CdS2SeZn2 [C222] | AM05 | calculated band gap: 0.73 eV
Y2MoAl3 [R-3m] | r²SCAN | phonon-limited resistivity at 300 K: 60.8 μΩ cm
Rb3P [P63/mmc] | MACE-MPA-0 (machine-learned potential) | elastic constant C44: 5.04 GPa | Poisson's ratio (Hill average): 0.298 | longitudinal speed of sound in a polycrystal: 2.766 km/s | transverse speed of sound in a polycrystal: 1.483 km/s | elastic Debye temperature: 143.0 K
CoSn2 [I4/mcm] | optB88-vdW | volume: 18.6 Å³/atom; vs measured: volume 18.42 Å³/atom (diffraction)
RbNaAuAs [Ama2] | PET-OMAD-S (machine-learned potential) | lowest optical phonon at the zone centre (negative if imaginary): 49.46 cm⁻¹
cotunnite-type O2Zr [Pnma] | LDA | static permittivity: 24.9; vs measured: O2Zr (phase not stated): static permittivity 25 (approximate value)
S2Te [R-3m], [11-20] axis strained uniaxially by +1.2% | r²SCAN+D3(BJ) | volume: 24.9 Å³/atom
Al2HfPd [P4/mmm], in the unit cell of HfPdGa2 | r²SCAN | density of states within about 0.2 eV of the Fermi level: 0.379 states/eV per atom | mean Fermi velocity: 6.664 10⁵ m/s | Drude plasma energy (mean over directions): 5.412 eV | Drude plasma energy (in the basal plane): 5.503 eV | Drude plasma energy (along c): 5.226 eV | resistivity times mean free path, ρλ (mean over directions): 12.06 10⁻¹⁶ Ω m²
Al2MoNb4W5 [Cm] | PET-MAD-S 1.6 (machine-learned potential) | energy of formation: 0.01 eV/atom
Cu3Ni [R-3m] | PET-OMat-S (machine-learned potential) | volume: 11.5 Å³/atom
YTi2InC [P4/mmm], on the lattice of ScTi2InC | HISS+SOC | calculated band gap: 0.00 eV
PbGe2Si5 [Pmm2] | MACE-MPA-0 (machine-learned potential) | shear modulus (Hill average): 30.00 GPa | Young's modulus (Hill average): 78.32 GPa | Poisson's ratio (Hill average): 0.305 | longitudinal speed of sound in a polycrystal: 4.939 km/s | transverse speed of sound in a polycrystal: 2.615 km/s | elastic Debye temperature: 304.6 K
AlMnOs [P4/nmm] | r²SCAN | volume: 12.5 Å³/atom
In3Ru2Ti3 [P-62m] | PET-MAD-S 1.6 (machine-learned potential) (remark: without LO-TO splitting) | top optical phonon: 241 cm-1
Rh2Ru4TaTi [P4/mmm] | HSE (remark: doubtful: it includes the strain energy of another functional's geometry) | energy of formation: -0.42 eV/atom
AlO2SY [P4mm] | BLYP | mean electron mass: 0.43 m_e
Rb4Sb2Zn [R-3m] | PET-OMAD-S (machine-learned potential) | lowest optical phonon at the zone centre (negative if imaginary): 33.64 cm⁻¹ | mean lattice thermal conductivity at 300 K: 0.625 W/(m K) | lattice thermal conductivity across the c axis at 300 K: 0.665 W/(m K) | lattice thermal conductivity along the c axis at 300 K: 0.546 W/(m K) | mean lattice thermal conductivity at 300 K with a single isotope of each element: 0.626 W/(m K)
AgInTi6 [Pm-3] | HSE | energy of formation: -0.03 eV/atom
AlCo2Cr [I4/mmm] | r²SCAN | density of states within about 0.4 eV of the Fermi level: 0.767 states/eV per atom | spin polarisation near the Fermi level: 74.71 % | largest spin moment on one atom: 1.574 μB
AsAuO4 [C2/c] | GGA-PBEsol (remark: doubtful: it relaxed to a cell whose proportions differ from the given one's by over 8%) | static permittivity: 6.2
CuAl6Ge2 [P-62m] | r²SCAN | energy of formation: 0.06 eV/atom
arsenopyrite-type AsFeTe | LAK | volume: 18.9 Å³/atom
LiSSeY [R3m] | r²SCAN | hole mass (harmonic mean over directions): 0.864 m_e
CdHgS3SeZn2 [Pm], (001) in-plane biaxial strain of +2.4%, no out-of-plane cell relaxation | HSE | calculated band gap: 1.42 eV
AsNbP [C2/m], shear strain of +3.6% between the [001] and [010] directions | r²SCAN | mean distance to the nearest neighbour: 2.533 Å | shortest distance from As to its first shell of neighbours: 2.399 Å | longest distance from As to its first shell of neighbours: 2.800 Å
Ba2Zn2SiGa [P-6m2] | PET-MAD-S 1.6 (machine-learned potential) | lowest optical phonon at the zone centre (negative if imaginary): 62.19 cm⁻¹
scheelite-type CaMoO4, [110] axis strained uniaxially by +1.5% | PET-OMAD-S (machine-learned potential) (remark: without LO-TO splitting) | top optical phonon: 862 cm-1; vs measured: unstrained CaMoO4 (I41/a): highest zone-centre phonon 879 cm⁻¹ (spontaneous Raman)
Br6CsTlZr [R3] | rVV10 (remark: doubtful) | hole mass (harmonic mean over directions): 1.352 m_e
Al2InN4Sc [C2/m], biaxially strained by +2% in the (001) plane | r²SCAN | lattice constant a: 10.42 Å | lattice constant b: 3.124 Å | lattice constant c: 5.209 Å | density: 5.380 g/cm³ | mean distance to the nearest neighbour: 2.082 Å | shortest distance from Al to its first shell of neighbours: 2.027 Å
Ag2MgGeSeTe3 [Cm] | HSE | energy of formation: -0.41 eV/atom
CoFeSiTa [F-43m] | BEEF-vdW | energy of formation: -0.40 eV/atom
Hf2SnS2Se4 [P3m1], +1.5% biaxial strain in the (0001) plane | r²SCAN+D3(BJ) | lowest optical phonon at the zone centre (negative if imaginary): 17.22 cm⁻¹